{"compound": "MoSi2-type Ti2Pd", "space_group": "I4/mmm", "system": "-0.75% uniaxial strain along [100]", "method": "HSE06 hybrid DFT", "calculated E_g [eV]": 0.00}
{"compound": "KC2O2", "space_group": "C2/m", "method": "DD-PBE0", "calculated E_g [eV]": 6.11}
{"compound": "Pb5SnS6", "space_group": "P-3m1", "system": "on the lattice of Pb5SnSe6", "method": "HSE06 hybrid DFT", "calculated E_g [eV]": 1.01}
{"compound": "Pt2LiB", "space_group": "P-3m1", "method": "HSE12s", "calculated E_g [eV]": 0.00}
{"compound": "B3N2P", "space_group": "Imm2", "system": "+3.6% biaxial strain in the (100) plane, other dimensions held", "method": "GW (G0W0 from HSE06)", "calculated E_g [eV]": 1.76}
{"compound": "InAlGa2P4", "space_group": "Amm2", "method": "r2SCAN meta-GGA", "calculated E_g [eV]": 1.46}
{"compound": "SrMgZnSi2", "space_group": "I-4m2", "system": "on the lattice of SrAgZnSi2", "method": "HSE12s", "calculated E_g [eV]": 0.00}
{"compound": "Sn3Ge2C", "space_group": "I-4m2", "system": "+2% uniaxial strain along [001]", "method": "DFT-LDA", "calculated E_g [eV]": 0.00}
{"compound": "Li2Hg2PSb", "space_group": "R3m", "system": "on the lattice of Li2Cd2PSb", "method": "TM", "remark": "doubtful: the cell isn't fully relaxed", "calculated E_g [eV]": 0.00}
{"compound": "Li2AgPO4", "space_group": "I-42m", "method": "mBJ", "calculated E_g [eV]": 4.11}
{"compound": "ScAlN2", "space_group": "R-3m", "system": "-2.4% uniaxial strain along [11-20], other dimensions held", "method": "GGA-PBEsol", "calculated E_g [eV]": 0.64}
{"compound": "h-BN", "space_group": "P63/mmc", "system": "+4.5% shear strain between [0001] and [1-100]", "method": "evGW@r2SCAN", "calculated E_g [eV]": 6.66, "experiment": "unstrained BN (hexagonal, P63/mmc): band gap 6.0 eV (direct)"}
{"compound": "Rb2CaCl4", "space_group": "I4/mmm", "method": "GGA-PBEsol", "calculated E_g [eV]": 4.86}
{"compound": "Gd3YIr6Ga2", "space_group": "R3m", "method": "HSE06 hybrid DFT", "calculated E_g [eV]": 0.00}
{"compound": "Cs2SnCl4Br2", "space_group": "I4/mmm", "method": "r2SCAN meta-GGA", "calculated E_g [eV]": 2.53}
{"compound": "CsCuSe", "space_group": "P21/m", "method": "HSE06 hybrid DFT", "calculated E_g [eV]": 2.77}
{"compound": "zinc-blende MgSe", "space_group": "F-43m", "method": "PBE0", "calculated E_g [eV]": 4.27, "experiment": "band gap 4.05 eV (zinc blende, 300 K)"}
{"compound": "HfMo4Se9Te", "space_group": "P3m1", "method": "DFT-LDA", "calculated E_g [eV]": 0.00}
{"compound": "Cd4Zn2Se3STe2", "space_group": "C2", "method": "evGW@r2SCAN", "calculated E_g [eV]": 1.66}
{"compound": "Hg2SiGeP4", "space_group": "I-4", "method": "HSE06 hybrid DFT", "calculated E_g [eV]": 1.45}
{"compound": "Ti6Nb3Ni2Pd", "space_group": "Cmmm", "method": "DFT-LDA", "calculated E_g [eV]": 0.00}
{"compound": "Ca4Au4As3P", "space_group": "Fmm2", "method": "AM05", "calculated E_g [eV]": 0.00}
{"compound": "KBe2BO3F2", "space_group": "R32", "method": "GGA-PBEsol", "calculated E_g [eV]": 6.16, "experiment": "optical gap 8.43 eV (UV absorption edge)"}
{"compound": "AuGeP2", "space_group": "I-42d", "system": "on the lattice of CuGeP2", "method": "HSE06 hybrid DFT", "calculated E_g [eV]": 0.00}
{"compound": "HfTa", "space_group": "Fd-3m", "system": "on the lattice of HfW", "method": "HSE06 hybrid DFT", "calculated E_g [eV]": 0.00}
{"compound": "SrAlInSnO6", "space_group": "R3", "system": "-1% biaxial strain in the (11-20) plane", "method": "HSE06 hybrid DFT", "calculated E_g [eV]": 4.53}
{"compound": "InAl3P3As", "space_group": "Amm2", "system": "at 2 GPa", "method": "r2SCAN meta-GGA", "calculated E_g [eV]": 1.17}
{"compound": "Ti3ZnAl3Si2", "space_group": "P-62m", "method": "mTASK", "calculated E_g [eV]": 0.00}
{"compound": "MnFe2Ge", "space_group": "Fm-3m", "method": "HSE06 hybrid DFT", "calculated E_g [eV]": 0.00}
{"compound": "TiWC2", "space_group": "R3m", "method": "HSE03", "calculated E_g [eV]": 0.00}
{"compound": "ZrInSeS", "space_group": "R3m", "method": "r2SCAN-L", "calculated E_g [eV]": 0.00}
{"compound": "Ca4Bi6O13", "space_group": "Amm2", "method": "DFT-LDA", "calculated E_g [eV]": 1.89, "experiment": "band gap 2.82 eV (powder, diffuse reflectance)"}